DFT results

RbPbBr₃ (R3̄c, #167) was studied in GW (G0W0@PBE), where its computed direct band gap equals 3.398 eV.
Within HSE, Nb₃WCo₂Si₄ (C2, #5) is found to have a cell volume per atom of 13.6 A^3/atom.
Within r²SCAN, CoTi₂S₄ (C2/m, #12) (at p = 2 GPa) is found to have a DOS within ~0.2 eV of E_F of 0.579 states/eV per atom.
Ag₃Sn (P6₃/mmc, #194) was studied in r2SCAN-L, where its cell volume per atom equals 19.3 A^3/atom. When Ag3Sn (Pmmn) is measured, the volume is 18.49 Å³/atom (diffraction).
Within LDA (VWN), Nb₄Ru₅Pt (C2/m, #12) is found to have a DOS within ~0.2 eV of E_F of 0.647 states/eV per atom.
Pb₄Se₃Te (P2/c, #13) was studied in GGA-PBEsol, where its ΔE vs. Imm2 order equals -10.04 meV per atom.
ScBr₂I (C2/m, #12) (+2.4% equibiaxial strain in (001)) was studied in r2SCAN+D3(BJ), where its cell volume per atom equals 34.5 A^3/atom.
C14H16Cl2N2O6 (P-1) (at 8 GPa) was studied in rVV10, where its cell volume per atom equals 7.5 A^3/atom. Measurements on C14H16Cl2N2O6 (P-1) at ambient pressure find a volume of 9.91 Å³/atom (180 K, diffraction).
Ba₂CdSeO₆ (Fm3̄m, #225) was studied in MACE-MPA-0 (machine-learned potential), where its longitudinal sound velocity v_l (polycrystalline) equals 4.945 km s⁻¹, its speed of sound (shear waves, polycrystal) equals 2.760 km s⁻¹ and its Debye temperature (elastic) equals 376.6 K.
Within HSE, CuNCO (Cm, #8) is found to have a computed bandgap energy of 4.01 eV.
AgGe₂P₃ (Cc, #9) was studied in optPBE-vdW, where its cell volume per atom equals 21.9 A^3/atom.
C₇H₄Cl₂O (P2₁, #4) (+1.5% equibiaxial strain in (001)) was studied in HSE06+D3, where its lattice parameter a equals 3.959 angstrom, its b equals 15.12 angstrom, its unit cell dimension c equals 6.115 angstrom, its density equals 1.588 g/cm3, its mean nearest-neighbour distance equals 1.250 angstrom and its shortest bond length from H to its first coordination sphere equals 1.081 angstrom. When C7H4Cl2O (P21) is measured, a = 3.809, b = 14.889, c = 6.201 Å (single crystal, 120 K, single-crystal X-ray diffraction, on the paper's own axes).